Calculated properties

PET-OMat-S (machine-learned potential) run on Ta4ReWMnV (space group Pmm2) finished: G_H = 86.35 GPa, E_Hill = 230.1 GPa, isotropic Poisson ratio (VRH) = 0.332, polycrystalline longitudinal sound velocity = 4.700 km/s, transverse elastic wave velocity in the polycrystal = 2.355 km/s, Debye temperature (elastic) = 312.1 K
DFT-PBEsol run on MoTlOF2 (space group P4/mmm) (remark: doubtful) finished: maximum local spin moment = 0.163 Bohr magnetons
DFT-PBEsol run on RbNa2P (space group R3m) finished: frequency of the lowest Γ-point optical mode (negative values denote imaginary frequencies) = 55.49 1/cm
DFT-r2SCAN run on Rb2CuPo2 (space group Ibam), +0.5% biaxial strain parallel to (001) finished: near-Fermi-level density of states (DOS, window half-width ≈ 0.2 eV) = 0.904 states/eV per atom, ΔE vs. the undeformed cell = 0.168 meV atom⁻¹, ⟨σ_∥⟩ (tension positive) = 0.168 GPa
r2SCAN-L run on Mo4Ir2PtAg (space group Pmm2) finished: calculated band gap E_g = 0.00 eV
SG4 run on Mg4Ti4FeRu3Ni4 (space group P-43m) finished: volume = 13.5 A^3/atom
DFT-r2SCAN run on Rb3CrO8 (space group I-42m) finished: net magnetization = 0.08 μB/atom
optPBE-vdW run on BaAl2O4 (space group P6322) finished: calculated band gap E_g = 3.92 eV; vs observed: BaAl2O4 (P63): optical gap = 6.5 eV (roughly, at 10 K, by ultraviolet excitation spectroscopy, on a powder)
HSE06+D3(BJ) run on C18H12F4 (space group P-1) (remark: doubtful) finished: directionally averaged hole effective mass (harmonic mean) = 0.699 m₀
DFT-r2SCAN run on Ca3SiO (space group Imma) finished: cell length a = 6.651 Å, lattice constant b = 9.409 Å, unit cell dimension c = 6.676 Å, D_calc = 2.613 g/cc, average nearest-neighbour interatomic distance = 2.509 Å, shortest center-to-vertex distance in the Si coordination polyhedron = 3.091 Å; vs observed: a = 6.668, b = 9.43, c = 6.668 Å (single crystal, 295 K, single-crystal XRD, on the paper's own axes)
MS-PBEl run on delta′-dititanium nitride finished: calculated band gap E_g = 0.00 eV
PET-OMAD-S (machine-learned potential) run on Ag2SiSSe2 (space group Cmc21) finished: frequency of the lowest Γ-point optical mode (negative values denote imaginary frequencies) = 24.26 1/cm
DFT-PBEsol run on NiAgF4 (space group Cmmm) finished: D_calc = 5.266 g/cc, average nearest-neighbour interatomic distance = 1.953 Å, cell length a = 7.104 Å, lattice constant b = 7.116 Å, unit cell dimension c = 3.026 Å, ⟨d⟩ from the Ni site to its 6 NNs = 1.920 Å
DFT-HSE06 run on HfZr2C2 (space group Immm) finished: volume = 15.3 A^3/atom
DFT-PBEsol run on ScSeS (space group P-1) finished: G_H = 35.82 GPa, E_Hill = 88.89 GPa, isotropic Poisson ratio (VRH) = 0.241, polycrystalline longitudinal sound velocity = 4.946 km/s, transverse elastic wave velocity in the polycrystal = 2.891 km/s, Debye temperature (elastic) = 350.8 K
OFR2 run on MgRu2P (space group Cmcm) finished: calculated band gap E_g = 0.00 eV
r2SCAN+SOC run on Zr3AlTe (space group Cmcm) finished: calculated band gap E_g = 0.00 eV
DFT-r2SCAN run on Sr2Mg2SiGe (space group P4mm) finished: cell length a = 4.544 Å, unit cell dimension c = 7.552 Å, D_calc = 3.456 g/cc, average nearest-neighbour interatomic distance = 2.979 Å
DFT-HSE06 run on Nb (space group Pm-3n) finished: near-Fermi-level density of states (DOS, window half-width ≈ 0.2 eV) = 0.781 states/eV per atom
DFT-HSE06 run on ordered Sc0.5In2.5BN4 (space group P3m1) finished: D_calc = 5.950 g/cc, average nearest-neighbour interatomic distance = 1.927 Å, cell length a = 3.373 Å, unit cell dimension c = 21.32 Å, ⟨d⟩ from the In site to its 4 NNs = 2.116 Å
PET-OMat-S (machine-learned potential) run on Bi2S2Te (space group Immm) finished: formation enthalpy = -0.25 eV/atom
MS1 run on AgAuGaBO4 (space group I-4) finished: near-Fermi-level density of states (DOS, window half-width ≈ 0.2 eV) = 0.372 states/eV per atom
DFT-PBEsol run on Li2Ti3NbO8 (space group P4332) finished: compression modulus = 134 GPa
DFT (LDA) run on PbHgSeTe (space group P4mm), same cell size and shape as PbSnSeTe finished: near-Fermi-level density of states (DOS, window half-width ≈ 0.2 eV) = 0.577 states/eV per atom